Calculations on MnFeIn4O8 (F-43m) (-1% biaxial strain in the (001) plane) with PW91 (remark: not the ground state) yield a net magnetic moment of 0.7 μB per atom.
Calculations on Sb2RuFeO6 (C2/m) with DFT-r2SCAN yield a net magnetic moment of 0.6 μB per atom.
Calculations on CdMnPI (Cm) (+2% biaxial strain in the (001) plane, other dimensions held) with optB86b-vdW yield a net magnetic moment of 0.0 μB per atom.
Calculations on Zr2VRu3Si3 (Amm2) (+3.6% shear strain between [100] and [010]) with DFT-PBE yield a net magnetic moment of 0.2 μB per atom.
Calculations on Li2MnV3O8 (R3m) (at 8 GPa) with mBJ yield a net magnetic moment of 0.6 μB per atom.
With DFT-PBEsol, we obtain for TiCo6Si6 (P6/mmm) a net magnetic moment of 0.0 μB per atom.
With DFT-r2SCAN, we obtain for CoCu3 (R-3m) a net magnetic moment of 0.5 μB per atom.
With DFT-PBEsol, we obtain for Mn2FeNi9 (Cmmm) (-1% biaxial strain in the (001) plane) a net magnetic moment of 1.2 μB per atom.
With DFT-PBE, we obtain for FeCoSi (P-3m1) (+1.2% biaxial strain in the (0001) plane) a net magnetic moment of 1.0 μB per atom.
With DFT-r2SCAN, we obtain for BaNi2P2O8 (R-3) (+1.5% biaxial strain in the (10-10) plane) a net magnetic moment of 0.0 μB per atom.
Calculations on Ta4FeS8 (F-43m) with DFT-r2SCAN yield a net magnetic moment of 0.3 μB per atom.
Calculations on Bi2FeAlO6 (R3) (+3% uniaxial strain along [0001]) with LDA+U yield a net magnetic moment of 0.5 μB per atom.
With vdW-DF2, we obtain for CaCu5-type LaCo5 (-2% biaxial strain in the (0001) plane) a net magnetic moment of 1.1 μB per atom. As measured, unstrained LaCo5 (CaCu5 type, P6/mmm) has a saturation moment per atom of 1.18 μB.
Calculations on Er (Fm-3m) (+1.6% uniaxial strain along [001]) with r2SCAN+D4 yield a net magnetic moment of 2.8 μB per atom. Experiment gives unstrained Er (phase not stated) a saturation moment per atom of 9.1 μB (near 0 K).
Calculations on MgV2O5 (Cmcm) with PBE+U yield a net magnetic moment of 0.0 μB per atom.
Calculations on Pt3Fe (P4/mmm) (+2.4% biaxial strain in the (001) plane) with DFT-PBE yield a net magnetic moment of 0.0 μB per atom. In the lab, unstrained Pt3Fe (disordered, Fm-3m) shows a saturation moment per atom of 1 μB (disordered by plastic deformation, 24.9 at.% Fe).
Calculations on L12 Pd3Fe (Pm-3m) (-2.4% biaxial strain in the (001) plane) with DFT-PBE yield a net magnetic moment of 1.1 μB per atom. Experimentally, unstrained Pd3Fe (Cu3Au type, Pm-3m) has a saturation moment per atom of 1.06 μB (300 K).
With DFT-PBE, we obtain for NiFe (P4/nmm) a net magnetic moment of 1.6 μB per atom. Experiment gives Fe0.5Ni0.5 (alloy, Fm-3m) a saturation moment per atom of 1.69 μB (experimental value quoted from Swartzendruber et al.).
With DFT-PBE, we obtain for NbMo2CrN4 (P2/m) (+3% biaxial strain in the (100) plane) a net magnetic moment of 0.2 μB per atom.
Calculations on MnSe (Fm-3m) (at 3 GPa) with DFT-PBE yield a net magnetic moment of 2.1 μB per atom.
Calculations on HfTi2VO8 (Cmmm) with DFT-r2SCAN yield a net magnetic moment of 0.1 μB per atom.
Calculations on MnFePtNi (Pmmm) (+3% biaxial strain in the (010) plane) with SCAN (remark: not the ground state) yield a net magnetic moment of 1.9 μB per atom.
With rVV10, we obtain for FePS3 (C2/m) a net magnetic moment of 0.8 μB per atom.
Calculations on Sr2Fe2O5 (Ima2) (spins ferromagnetic) with DFT-PBEsol yield a net magnetic moment of 0.9 μB per atom.